Computed values

Formula & Symmetry & Case & Functional & Remark & V/N [Å³/atom] & experimental value \\
\hline
cubic perovskite BaGeO3 & - & - & rigid-ion Morse (force field) & - & 12.0 & - \\
orthorhombic Mn1 P2 V1 & Pmn2_1 & - & PBEsol & - & 12.0 & - \\
rhombohedral Fe1 Mn1 O6 P2 & R3 & (0001) plane strained biaxially by -1% & MACE-MPA-0 (machine-learned potential) & doubtful: it relaxed to a cell whose proportions differ from the given one's by over 8% & 18.7 & - \\
Mg2FeNi3O8 & R-3m & - & PBE+U & - & 10.6 & - \\
orthorhombic Co2 Mo2 Si3 Ti1 & Cmcm & - & PBE & - & 13.3 & - \\
trigonal Si2 Sn1 & P3m1 & - & r2SCAN & - & 24.7 & - \\
BC8 Ge & - & pressurized to 8 GPa & rSCAN & - & 19.2 & Ge (Fd-3m) at ambient pressure: volume 22.63 Å³/atom (298 K, diffraction) \\
monoclinic Ni4 Ti1 W1 & C2/m & (010) plane strained biaxially by +1% & PBE & - & 12.5 & - \\
orthorhombic Hf1 Mn1 W1 & Imma & - & PBE & - & 16.3 & - \\
Ta3Ti2C5 & C2/m & +0.75% uniaxial strain along [010] & MACE-MPA-0 (machine-learned potential) & - & 10.8 & - \\
B1 NaBr & - & - & PBEsol & - & 25.9 & volume 26.64 Å³/atom (diffraction) \\
monoclinic C3 Hf2 Zr1 & P2/m & - & PBEsol & - & 12.4 & - \\